* Rh2NiCu in Cm, -0.75% uniaxial strain along [100]: PET-OMat-S (machine-learned potential) volume 12.8 Å³/atom
* N2NbZr in Pmma, #51: r2SCAN volume 11.3 Å³/atom
* GeS2SiZr2 in P-4m2, #115, +1.6% biaxial strain in the (001) plane: LAK volume 18.4 Å³/atom
* C3Ta2Zr in C2/m, #12: MACE-MPA-0 (machine-learned potential) volume 11.7 Å³/atom
* TiS2 in I-42d, at 0.5 GPa: PET-OMat-S+D3(BJ) (machine-learned potential) volume 22.9 Å³/atom; vs experiment: TiS2 (C2/m) at ambient pressure: volume = 39.12 Å³/atom (diffraction)
* B3SbP2 in Cc: PBE volume 13.6 Å³/atom
* ZrHf3O8 in Cmmm: PBE volume 12.8 Å³/atom
* Al9CdMnMo in P-6m2, #187: PET-OMat-S (machine-learned potential) volume 16.8 Å³/atom
* rutile FeF2 in P42/mnm, +2% biaxial strain in the (001) plane: PBE (remark: doubtful: it relaxed to a cell whose proportions differ from the given one's by over 8%) volume 12.8 Å³/atom; vs experiment: unstrained FeF2 (P42/mnm): volume = 12.16 Å³/atom (diffraction)
* Eu2CdSi3 in Fddd: PBE+U volume 24.0 Å³/atom
* CdHg4S5 in R3m, -0.8% biaxial strain in the (0001) plane: SevenNet-l3i5 (machine-learned potential) volume 26.7 Å³/atom
* D03 Fe3Ga in Fm-3m: SCAN (remark: doubtful) volume 12.0 Å³/atom; vs experiment: Fe3Ga (Pm-3m): volume = 12.67 Å³/atom (diffraction)
* HgIn2Te4 in Aem2: r2SCAN volume 36.3 Å³/atom; vs experiment: HgIn2Te4 (I-4): volume = 33.81 Å³/atom (diffraction)
* P2TaV in Imm2, #44: PBE volume 14.7 Å³/atom
* LiNbO3-type ZnSnO3 in R3c: PBEsol volume 11.3 Å³/atom
* MgPbSeTe in P3m1, #156, at 1.5 GPa: CHGNet 0.3.0 (machine-learned potential) volume 32.6 Å³/atom
* AsN3Sc4 in Cm, #8: LDA volume 16.0 Å³/atom
* cubic O3SrTi: WC volume 11.9 Å³/atom; vs experiment: volume = 11.91 Å³/atom (diffraction)
* MoS3SeW in P3m1, #156: PBE+D3(BJ) volume 17.9 Å³/atom
* BeSO4 in F-43m: LDA volume 14.7 Å³/atom; vs experiment: BeSO4 (I-4): volume = 11.59 Å³/atom (diffraction)
* Pt7Si8Ta in Pm, #6: PBEsol volume 15.0 Å³/atom
* MgO6Y2Zr in P21/c, #14: PBE volume 12.4 Å³/atom
* gamma-TiAl in P4/mmm: PBEsol volume 15.8 Å³/atom
* alpha-cristobalite SiO2 in P41212, -1% uniaxial strain along [110]: BKS (force field) volume 13.1 Å³/atom; vs experiment: unstrained SiO2 (P41212): volume = 14.36 Å³/atom (301 K, diffraction)
* Ge3Si3N8 in P-6, -2% uniaxial strain along [11-20]: PET-MAD-S 1.6+D3(BJ) (machine-learned potential) volume 11.1 Å³/atom
* InN6Sc3Y2 in Cm, #8: MACE-MPA-0+D3(BJ) (machine-learned potential) volume 12.5 Å³/atom
* SiSn in Fmmm: rSCAN volume 28.4 Å³/atom
* Nb5P8Ta3 in P3m1, #156: PBEsol volume 15.5 Å³/atom
* Ag2NbTa in Imm2, #44, at 3 GPa: PBEsol volume 17.1 Å³/atom
* O4SiSn in C2, #5: PBEsol volume 18.1 Å³/atom
* MgBi2TiO6 in R-3: MACE-MPA-0 (machine-learned potential) volume 12.8 Å³/atom
* A15 GaMo3, +1.2% biaxial strain in the (110) plane: PBEsol volume 15.1 Å³/atom; vs experiment: unstrained GaMo3 (Pm-3n): volume = 15.06 Å³/atom (65 K, diffraction)